Computed values

r2SCAN meta-GGA gives B1 cadmium sulfide (remark: without LO-TO splitting) a highest phonon wavenumber at q = 0 (without LO–TO splitting) of 139 cm-1. Measurements on CdS (F-43m) find a highest zone-centre phonon of 246 cm⁻¹ (film, 4.1 nm, 100 K, in situ resonant Raman).